Simulation summary

compound, symmetry, case, experimental value, method, result
gamma-Si3N4, -, P = 1.5 GPa, "Si3N4 (P63/m) at ambient pressure: volume = 10.40 Å³/atom (295 K, diffraction)", DFT-PBEsol, average volume per atom 8.3 A^3/atom
Mg3Hg2ZnS6, "P3m1, no. 156", -, -, DFT-PBE, ΔE_f -0.87 eV per atom
Li2MgSi2O6, "R-3, no. 148", -, -, DFT-PBE, harmonic mean of the directional hole effective masses 2.778 m_0
PbSiO4, Cmmm, -, -, hybrid DFT (HSE06), calculated smallest valence-to-conduction band gap at the same k-point 1.830 eV
ordered GaAs0.25Sb0.75, "Cm, no. 8", P = 1.5 GPa, -, DFT (r2SCAN), longest As–neighbour distance in the first coordination sphere 2.514 Å; volume change -2.446 %
wurtzite MgO, -, -, MgO (phase not stated): electronic permittivity = 2.95 (optical frequencies), DFT-PBE, lowest optical phonon frequency at Γ (imaginary shown as negative) 185.9 1/cm; average ε_∞ 3.027
rhombohedral WS2, -, biaxially strained by -2% in the (10-10) plane, -, optB88-vdW, lowest optical phonon frequency at Γ (imaginary shown as negative) 291.4 1/cm
TaSi2C2Sn, "P3m1, no. 156", -, -, PET-OMat-S (machine-learned potential), Hill shear modulus 40.70 GPa; VRH Young's modulus 112.5 GPa; c11 304.6 GPa; c12 106.9 GPa; c13 49.90 GPa; c33 408.3 GPa